First-principles data

Bi2FeO6Ru (R3) | AM05 | density of states within about 0.2 eV of the Fermi level 0.579 states/eV per atom | spin polarisation near the Fermi level 39.18 % | largest spin moment on one atom 3.379 μB
CrSe4W (P-6m2) | DFT-r2SCAN | theoretical band gap 0.4 eV
AgCu3Al (R3m) | EAM (force field) (remark: without LO-TO splitting) | highest zone-center phonon frequency 273 cm⁻¹
Ca3Pb3Nb4S16 (C2/m) | DFT-PBEsol | mean distance from the Ca site to its first shell of neighbours 3.262 Å
stannite Cu2MnSnS4 (I-42m), -0.75% biaxial strain in the (001) plane | MACE-MPA-0 (machine-learned potential) | energy relative to the unstrained cell 0.458 meV/atom | mean in-plane stress, positive in tension -0.476 GPa
Mo2S3Se (P3m1), +3% uniaxial strain parallel to [1-100] | PBE+D3(BJ) (remark: without LO-TO splitting) | highest zone-center phonon frequency 455 cm⁻¹
GeO4Si (Pc), (001) in-plane biaxial strain of -1.5% | CHGNet 0.3.0 (machine-learned potential) | energy relative to the unstrained cell 1.273 meV/atom | mean in-plane stress, positive in tension -0.852 GPa
ReTeMoO9 (Amm2), on the lattice of CrTeMoO9 | DFT-PBE | mean distance to the nearest neighbour 1.831 Å | mean distance from the Re site to its 4 nearest neighbours 1.811 Å
Ba2O6ScTa (Amm2) | MACE-MPA-0 (machine-learned potential) | shear modulus (Hill average) 77.46 GPa | Young's modulus (Hill average) 192.5 GPa | Poisson's ratio (Hill average) 0.243 | longitudinal speed of sound in a polycrystal 5.791 km/s | transverse speed of sound in a polycrystal 3.375 km/s | elastic Debye temperature 456.4 K
Ag2InGaS4 (I-4), -0.8% uniaxial strain along [001] | DFT-PBE | volume 24 Å³ per atom
VSe2, sheet, +1.5% biaxial strain in its plane | DFT-PBE (remark: not the ground state) | net magnetic moment 0.3 μB per atom
YRu2P2 (I4/mmm), +1% uniaxial strain along [001] | DFT-PBEsol | density of states within about 0.2 eV of the Fermi level 0.370 states/eV per atom | energy relative to the unstrained cell 0.999 meV/atom | uniaxial stress, positive in tension 2.170 GPa
4H-CSi, (0001) in-plane biaxial strain of -0.8% | DFT-PBE | volume 10 Å³ per atom [observed: unstrained CSi (R3m): volume 10.36 Å³/atom (diffraction)]
Li3In (Fm-3m) | DFT-PBE | density of states within about 0.2 eV of the Fermi level 0.403 states/eV per atom | mean Fermi velocity 8.444 10⁵ m/s | shear modulus (Hill average) 14.42 GPa | Young's modulus (Hill average) 36.23 GPa | elastic constant C11 32.27 GPa | elastic constant C12 21.06 GPa
AsCNb2 MAX phase (P63/mmc), (0001) in-plane biaxial strain of -1.5% | DFT-r2SCAN | strain normal to the (0001) plane 1.361 %
VNbO4 (Pmmm), +1.5% biaxial strain in the (001) plane | SevenNet-l3i5 (machine-learned potential) | volume 12 Å³ per atom